{"formula": "Co", "sg": "Fm-3m", "observed": "Co (cubic close-packed (fcc), nanocrystalline, Fm-3m): ordered moment 1.8 μB (film, 21.6 nm, for Co, 300 K, SQUID magnetometry)", "xc": "LDA", "density of states within about 0.2 eV of the Fermi level [states/eV per atom]": 1.171, "mean Fermi velocity [10⁵ m/s]": 3.658, "spin polarisation near the Fermi level [%]": -70.49, "largest spin moment on one atom [μB]": 1.624}
{"formula": "ordered Ba0.25Sr0.75", "sg": "Fm-3m", "xc": "PBE", "density of states within about 0.2 eV of the Fermi level [states/eV per atom]": 1.376, "mean Fermi velocity [10⁵ m/s]": 2.338, "shear modulus (Hill average) [GPa]": 10.99, "Young's modulus (Hill average) [GPa]": 27.19, "elastic constant C11 [GPa]": 26.08, "elastic constant C12 [GPa]": 12.84}
{"formula": "ZrNi", "sg": "Pnma", "xc": "LDA", "density of states within about 0.2 eV of the Fermi level [states/eV per atom]": 0.721}
{"formula": "Nb3C2", "sg": "P63/mmc", "xc": "r2SCAN", "density of states within about 0.2 eV of the Fermi level [states/eV per atom]": 0.605}
{"formula": "SrHg2Si2", "sg": "Imm2", "case": "(001) plane strained biaxially by +2.4%", "xc": "PBEsol", "density of states within about 0.2 eV of the Fermi level [states/eV per atom]": 0.343}
{"formula": "TiSnSe4", "sg": "P2/m", "case": "-3% biaxial strain in the (100) plane", "xc": "r2SCAN+D3(BJ)", "density of states within about 0.2 eV of the Fermi level [states/eV per atom]": 0.200, "energy relative to the unstrained cell [meV/atom]": 15.63, "mean in-plane stress, positive in tension [GPa]": -3.693}
{"formula": "ZrAl3", "sg": "Pm-3m", "case": "same cell size and shape as RhAl3", "xc": "WC", "density of states within about 0.2 eV of the Fermi level [states/eV per atom]": 0.375, "mean Fermi velocity [10⁵ m/s]": 8.046}
{"formula": "TiGa2", "sg": "P6/mmm", "xc": "PBEsol", "density of states within about 0.2 eV of the Fermi level [states/eV per atom]": 0.833, "mean Fermi velocity [10⁵ m/s]": 2.768, "spin polarisation near the Fermi level [%]": 33.33, "largest spin moment on one atom [μB]": 0.310}
{"formula": "Hg2PBr", "sg": "R3m", "case": "(0001) plane strained biaxially by -1.5%", "xc": "PBE+D3(BJ)", "density of states within about 0.2 eV of the Fermi level [states/eV per atom]": 0.143, "energy relative to the unstrained cell [meV/atom]": 4.154, "mean in-plane stress, positive in tension [GPa]": -1.504}
{"formula": "AgZn", "sg": "Pm-3m", "case": "same cell size and shape as MnZn", "xc": "PBEsol", "density of states within about 0.2 eV of the Fermi level [states/eV per atom]": 0.213, "mean Fermi velocity [10⁵ m/s]": 14.72, "elastic constant C11 [GPa]": 289.8, "elastic constant C12 [GPa]": 263.4, "elastic constant C44 [GPa]": 134.8}
{"formula": "TiNbMo4", "sg": "P2/m", "case": "at 3 gigapascals", "xc": "r2SCAN", "density of states within about 0.2 eV of the Fermi level [states/eV per atom]": 0.734}
{"formula": "ordered Zr0.5Ti0.5N", "sg": "P4/mmm", "case": "[001] axis strained by +3%, remaining dimensions unchanged", "xc": "PBE", "density of states within about 0.2 eV of the Fermi level [states/eV per atom]": 0.454, "mean Fermi velocity [10⁵ m/s]": 6.797, "energy relative to the unstrained cell [meV/atom]": 14.32, "uniaxial stress, positive in tension [GPa]": 13.45}
{"formula": "PtNi4", "sg": "R-3m", "case": "-2% biaxial strain in the (0001) plane", "xc": "PBE", "density of states within about 0.2 eV of the Fermi level [states/eV per atom]": 1.635, "spin polarisation near the Fermi level [%]": -77.63, "largest spin moment on one atom [μB]": 0.709, "mean in-plane stress, positive in tension [GPa]": -9.304}
{"formula": "Ti3V3GaGe", "sg": "R3", "xc": "PBEsol", "density of states within about 0.2 eV of the Fermi level [states/eV per atom]": 1.664}
{"formula": "Hf2ZrTiN4", "sg": "P2/m", "case": "+2% biaxial strain parallel to (100), zero out-of-plane strain", "xc": "SCAN", "density of states within about 0.2 eV of the Fermi level [states/eV per atom]": 0.361}
{"formula": "HfWCN", "sg": "P4/mmm", "xc": "PBE", "density of states within about 0.2 eV of the Fermi level [states/eV per atom]": 0.416, "mean Fermi velocity [10⁵ m/s]": 7.055}